Calculated properties

According to HSE06@PBE, a sheet of Mo3WS8 has a calculated band gap of 2.2 eV.

According to PBE0@PBE, Mg₃PSb (P3m1) has a calculated band gap of 1.8 eV.

According to DFT-PBEsol, Ti₂NbRu₃ (P4/mmm) has a calculated band gap of 0.0 eV.

According to DFT (LDA), PbHfO₂S (P4/mmm) (at 12 GPa) has a calculated band gap of 1.2 eV.

At the PBE0@PBE level, an ultrathin sheet of Sb₄Se₅S (+1.6% in-plane uniaxial strain perpendicular to the shortest lattice vector, other dimensions fixed) shows a calculated band gap of 2.1 eV.

At the HSE06@PBE level, I₂O₅ (iodic anhydride) (P2₁/c) ((010) biaxial strain, ε = +1.5%) shows a calculated band gap of 4.1 eV.

According to WC, Pd₂PSb₂I (P2₁) has a calculated band gap of 0.0 eV.

At the DFT-PBEsol level, Ta2Pt2S5Se3 (Pm) shows a calculated band gap of 0.0 eV.

At the DFT-PBE level, Be₃CuO₄ (Amm2) shows a calculated band gap of 0.0 eV.

At the DFT-PBE level, Al₂PAs (P3m1) shows a calculated band gap of 1.7 eV.

At the DFT (r2SCAN) level, Ge7Si9 (P3m1) shows a calculated band gap of 0.3 eV.

According to r2SCAN+SOC, AuIn₃ (Pm-3n) has a calculated band gap of 0.0 eV.

According to DFT-PBE, Ge₂Si₃ (Cm) (at 2 GPa) has a calculated band gap of 0.5 eV.

According to revPBE+D3(BJ), wurtzite zinc monoxide has a calculated band gap of 0.8 eV. Measurements on it find a band gap of 3.35 eV (hexagonal).

According to DFT (r2SCAN), Bi₂YAlO₆ (P4/mmm) has a calculated band gap of 0.0 eV.

At the DFT-PBEsol level, MgZnO₂ (P-4m2) shows a calculated band gap of 1.6 eV. In the lab, Mg0.5Zn0.5O (alloy) shows a band gap of 4.5 eV (film, metastable solid solution).

According to RPBE, NiAl (Pmmn) has a calculated band gap of 0.0 eV. Measurements on NiAl (CsCl structure, Pm-3m) find a band gap of 0 eV (metallic, no gap).

According to DFT-PBEsol, CoPdSi₂ (P2₁) (under biaxial strain of +3% in the (100) plane, other dimensions fixed) has a calculated band gap of 0.0 eV.

At the HSE06@PBE level, hexagonal boron nitride (under uniaxial strain of -2% in the [11-20] direction) shows a calculated band gap of 4.9 eV. As measured, unstrained BN (hexagonal (h-BN), P63/mmc) has a band gap of 5.8 eV (reflection).

At the HSE06@PBE level, Y₂Si₂O₇ (YPS) (P2₁/m) shows a calculated band gap of 7.1 eV.

At the mBJ level, Zn2SeTe (P3m1) shows a calculated band gap of 1.7 eV. Experimentally, ZnSe0.5Te0.5 (alloy, F-43m) has a band gap of 2.12 eV.

According to HSE06@PBE, KLiHI (P4mm) (+3% biaxial strain in the (100) plane) has a calculated band gap of 4.5 eV.

At the DFT (LDA) level, ZrSnO₄ (P-4m2) shows a calculated band gap of 1.6 eV.

At the DFT-PBEsol level, chalcopyrite silver gallium ditelluride shows a calculated band gap of 0.3 eV. As measured, AgGaTe2 (I-42d) has a band gap of 1.32 eV (chalcopyrite, direct).

According to hybrid DFT (HSE06), a sheet of MoS2 (on the lattice of MoSe2) has a calculated band gap of 1.2 eV.

At the DFT-PBEsol level, cubic lead(II) zirconate (Pm-3m) (initial space group: Pm-3m) shows a calculated band gap of 2.3 eV.

According to GW (G₀W₀@PBEsol), Ga₂AlPAs₂ (I-4m2) ((001) biaxial strain, ε = +3%) has a calculated band gap of 1.4 eV.

At the PBE0@PBE level, In₂GaAlO₆ (P-6m2) ((0001) biaxial strain, ε = +1.2%) shows a calculated band gap of 4.1 eV.

According to HSE06@PBE, stishovite (SiO2) (P42/mnm) (at 4 GPa) has a calculated band gap of 7.7 eV. Experiment gives SiO2 (P42/mnm) at ambient pressure an optical gap of 8.75 eV (single crystal, 290 K, optical absorption threshold).

According to GW (G₀W₀@PBE), brucite-type H₂CdO₂ (under uniaxial strain of -1% in the [0001] direction) has a calculated band gap of 3.2 eV. Experimentally, H2CdO2 (P-3m1) has a band gap of 4.45 eV (nanostructure, 40 nm, optical absorption).

At the DFT-PBEsol level, WCrN₂ (P-3m1) (keeping the WMoN₂ lattice) shows a calculated band gap of 0.0 eV.

According to DFT-PBE, NaPbI3 (Pm-3m) has a calculated band gap of 1.4 eV.